DFT results

| crystal | symmetry | case | expt. | theory | remark | result |
|---|---|---|---|---|---|---|
| rock-salt InSe | - | - | InSe (rhombohedral, R3m): density 5.53 g/cm³ | r2SCAN+rVV10 | - | density 6.50 g/cm³; energy above competing phases 98 meV/atom; cohesive energy 3.23 eV/atom; states at Fermi level 0.50 per eV per atom |
| delafossite CuGaO2 | - | - | highest zone-centre phonon 729 cm⁻¹ (rhombohedral delafossite, Raman spectroscopy) | HSE06 | without LO-TO splitting | highest zone-center phonon 729 cm⁻¹ |
| Cu2TiZn | Fm-3m | - | - | linear response in PBEsol | - | electron-phonon coupling λ 0.24 |
| NaPo6Te2 | R-3 | - | - | r2SCAN | - | density 7.96 g/cm³; energy above competing phases 115 meV/atom; cohesive energy 2.18 eV/atom; states at Fermi level 0.46 per eV per atom |
| Ga5NaO12Ti2 | Pbam | - | - | HSE06 | - | computed band gap 4.6 eV |
| Ag2PRbS4 | I-42m | - | - | r2SCAN+rVV10 | - | formation energy -0.6 eV per atom |
| BaLuTe2 | R-3m | - | - | r2SCAN+rVV10 | - | density 7.03 g/cm³; energy above competing phases 38 meV/atom; cohesive energy 4.65 eV/atom; states at Fermi level 0.43 per eV per atom |
| Cd3Li2Sb4Sn | P4/mmm | - | - | r2SCAN | - | share of sunlight that a flat surface absorbs 13 %; plasmonic quality −ε1/ε2 at 633 nm 2.21; reflectance at 633 nm 87 %; transmittance of daylight through a film 10 nm thick 21 %; contrast of the reflectance between polarisations at 633 nm 10 points; ratio of the second-greatest to the greatest of the three principal plasma energies 1 |
| pyrite FeS2 | Pa-3 | temperature: 300, carriers: holes, doping: 19 | - | strained cells' stresses (r2SCAN+rVV10) | - | longitudinal modulus, as AMSET was given it 360 GPa |
| Cu2Se2Tl | I4/mmm | - | - | PBEsol | - | phonon-limited resistivity at 300 K along the best direction 28.34 μΩ cm; ratio of the highest to the lowest resistivity by direction 2.23; phonon-limited resistivity at 77 K by Ziman's formula 6.80 μΩ cm; rise of the phonon-limited resistivity with temperature at 300 K 0.35 % per K; Drude lifetime of the electrons at 300 K 12.8 fs; plasma energy in PBEsol 3.32 eV |
| NaICl2 | R-3m | - | - | r2SCAN+rVV10 | - | computed band gap 1.4 eV |
| Cl3InO6 | R32 | - | - | r2SCAN | - | computed least direct gap 2.48 eV |
| K2N12Zn | I-42m | gap: G0W0 | - | the Bethe-Salpeter equation (on r2SCAN's bands) | - | binding energy of the lowest singlet exciton by the Bethe-Salpeter equation 2.892 eV; height of the first bright exciton above the lowest singlet 1834 meV; separation of the lowest singlet from the first that isn't dark 376 meV; total oscillator strength of the first bright exciton 0.68 per nm³; best-polarised oscillator strength of the first bright exciton 1.0 per nm³; height of the lowest singlet exciton above the lowest triplet 969.9 meV |
| CuLiSe | F-43m | - | - | a learned potential, quasi-harmonic to first order, on a structure that the potential relaxed and DFT didn't | - | mean linear thermal expansion at 300 K by a learned potential 23.0 10⁻⁶/K; mean Grüneisen parameter at 300 K by a learned potential 1.75; thermal pressure coefficient at 300 K by a learned potential 4.05 MPa/K; thermal expansion along a at 300 K by a learned potential 23.0 10⁻⁶/K; thermal expansion along b at 300 K by a learned potential 23.0 10⁻⁶/K; thermal expansion along c at 300 K by a learned potential 23.0 10⁻⁶/K |
| K2Th2P3F | R-3m | - | - | r2SCAN | - | density 5.11 g/cm³; energy above competing phases 11 meV/atom; cohesive energy 4.81 eV/atom |
| BrO3Rb | R3m | - | - | r2SCAN+rVV10 | - | volume 17 Å³ per atom |